According to r2SCAN meta-GGA, Ac3Ba2As4 (C2/m) has a volume of 38.7 Å³ per atom.

At the DFT (PBE) level, Bi2YO4Br (P4/mmm) shows a volume of 17.9 Å³ per atom. As measured, Bi2YO4Br (P4/mmm) has a volume of 17.10 Å³/atom (diffraction).

At the r2SCAN meta-GGA level, Al2EuLaO6 (Imm2) shows a volume of 10.7 Å³ per atom.

According to r2SCAN meta-GGA, MgS2 (Pnnm) has a volume of 19.4 Å³ per atom.

At the r2SCAN meta-GGA level, Ta4CN3 (R3m) shows a volume of 10.9 Å³ per atom.

According to DFT (PBE), MnV2BC2 (Cmcm) has a volume of 8.7 Å³ per atom.

According to r2SCAN meta-GGA, Cd3MgNaP3 (P21/m) has a volume of 22.4 Å³ per atom.

According to r2SCAN meta-GGA, Ta2LuB6 (P6/mmm) has a volume of 9.6 Å³ per atom.